| Formula | Space group | System | Method | Remark | Result | measured |
|---|---|---|---|---|---|---|
| HP2-SiS<sub>2</sub> | P2<sub>1</sub>/c | S-site C (site 3 of 6), 1 in 24 | DFT-PBEsol | - | net μ<sub>spin</sub> per cell 2 Bohr magnetons; maximum spin magnetic moment on a single atom 0.937 Bohr magnetons | - |
| Zr8N3O2 | C2/m | (110) surface, 5.5 Å film | vdW-DF3-opt2 | - | average DOS within approximately ±0.2 eV of the Fermi level 0.881 states/eV per atom | - |
| HfZrMoGe<sub>2</sub> (hafnium zirconium molybdenum germanide) | Cmmm | - | PET-OMat-S (machine-learned potential) | - | formation energy per atom -0.6 eV atom⁻¹ | - |
| ZrNi<sub>3</sub>Ge<sub>2</sub> (zirconium nickel germanide) | P6<sub>3</sub>/mmc | - | DFT-PBEsol | - | elastic constant C<sub>33</sub> 235.8 GPa; elastic constant C<sub>44</sub> 59.21 GPa; Poisson's ratio ν<sub>H</sub> in the Hill approximation 0.367; longitudinal acoustic velocity (polycrystalline average) 5.379 km/s; shear sound speed (polycrystalline) 2.467 km/s; Debye characteristic temperature from elastic data 347.2 K | - |
| ScPd2In2 | P-3m1 | (0001) surface, 10.9 Å film | DFT-PBEsol | - | specific surface energy 1.1 J m-2 | - |
| BaIrSnGe (barium iridium tin germanide) | P4/nmm | - | MS-B86bl | - | theoretical bandgap 0.0 eV | - |
| ScVO<sub>3</sub> (scandium vanadium oxide) | R3c | - | hybrid DFT (HSE06) | - | magnetic moment 0.4 μ_B/atom | - |
| Pd3Cu2In | C2/m | Sn substituting for In, 1 in 6 | DFT-PBEsol | - | average DOS within approximately ±0.4 eV of the Fermi level 0.306 states/eV per atom | - |
| Hf<sub>2</sub>TiPd<sub>4</sub>As<sub>4</sub> (hafnium titanium palladium arsenide) | P1 | Hf-site Zr (15-fold site), 1 in 6 | revTPSS | doubtful: it includes the strain energy of another functional's geometry | substitution energy E<sub>sub</sub> -0.3 eV | - |
| PbSnSe<sub>2</sub> (lead tin selenide) | P4/nmm | (1 0 0)-oriented surface, 6.5 Å film | HISS | - | theoretical bandgap 0.6 eV | - |
| MgYPd<sub>5</sub>P<sub>2</sub> (magnesium yttrium palladium phosphide) | P4/mmm | neutral missing Mg atom, 36-atom cell | TM | - | average DOS within approximately ±0.4 eV of the Fermi level 0.275 states/eV per atom | - |
| LiIrBi<sub>2</sub>O<sub>6</sub> (lithium iridium bismuth oxide) | R3 | - | vdW-DF-cx | - | average DOS within approximately ±0.4 eV of the Fermi level 0.466 states/eV per atom | - |
| intermetallic Hf<sub>2</sub>Zn<sub>2</sub>Ga | Cmmm | (1 0 0)-oriented surface, 10.5 Å film | optB88-vdW | - | average DOS within approximately ±0.2 eV of the Fermi level 0.801 states/eV per atom | - |
| intermetallic YScAu<sub>2</sub>Ga<sub>2</sub> | P-3m1 | - | r2SCAN+SOC | - | average DOS within approximately ±0.2 eV of the Fermi level 0.340 states/eV per atom | - |
| Ca2MgAu3Al4 | C222 | Ge substituting for Al (site 3 of 3), 1 in 12 | DFT-PBEsol | doubtful: it relaxed to a cell whose proportions differ from the given one's by over 8% | substitution energy E<sub>sub</sub> -0.4 eV | - |
| In<sub>2</sub>GaBP<sub>4</sub> | Pm | - | hybrid DFT (HSE06) | - | theoretical maximum bandgap in the neighbourhood of the Fermi energy 0.888 eV; theoretical ε(lowest unoccupied) − ε(highest occupied) 0.888 eV | - |
| PdBaSiGe2 | #42 | - | DFT (r2SCAN) | - | average volume per atom 21 Å3/atom | - |
| CaLaPTe | R3m | neutral La vacancy, 28-atom cell | AM05 | doubtful: the moment doesn't fit the electron count, so bands are partly filled on this k-mesh | net μ<sub>spin</sub> per cell 2.066 Bohr magnetons; maximum spin magnetic moment on a single atom 0.184 Bohr magnetons | - |
| CaMg<sub>2</sub>N<sub>2</sub> (calcium magnesium nitride) | P-3m1 | N-site P, 1 in 18 | HSE03 | - | theoretical maximum bandgap in the neighbourhood of the Fermi energy 2.733 eV; theoretical ε(lowest unoccupied) − ε(highest occupied) 2.733 eV | undoped CaMg2N2 (trigonal P-3m1): band gap 3.2 eV (powder, 300 K, diffuse reflectance) |
| Sc<sub>3</sub>As<sub>2</sub> (scandium arsenide) | Pnma | neutral missing As atom (8-fold site), 40-atom cell | DFT (r2SCAN) | - | average nearest-neighbor outward relaxation at the defect site 0.010 Å; largest host-atom relaxation distance 0.117 Å | - |
| Ga<sub>2</sub>S<sub>2</sub>Te | I4<sub>1</sub>md | Ga-site C, 1 in 16 | hybrid DFT (HSE06) | - | lattice constant a 7.134 Å; unit cell dimension c 10.08 Å; average distance from the impurity site to the 4 nearest atoms 2.062 Å; volumetric strain based on volume per atom -2.837 % | - |
| intermetallic Zr<sub>5</sub>Al<sub>3</sub> | I4/mcm | (1 0 1)-oriented surface, 12.0 Å film | MS-PBEl | - | workfunction 3.6 eV | Zr5Al3 (phase not stated): work function 3 eV (1550 K, approximate) |
| Ba3Sc2TaO9 | P-3m1 | neutral Ba-on-Sc antisite, 30-atom cell, from the pure elements | SevenNet-0 (machine-learned potential) | - | defect formation energy 5.6 eV | - |
| Ti2NbSi2 | P4/mbm | Sc substituting for Ti, 1 in 12 | hybrid DFT (HSE06) | doubtful: it includes the strain energy of another functional's geometry | substitution energy E<sub>sub</sub> 0.6 eV | - |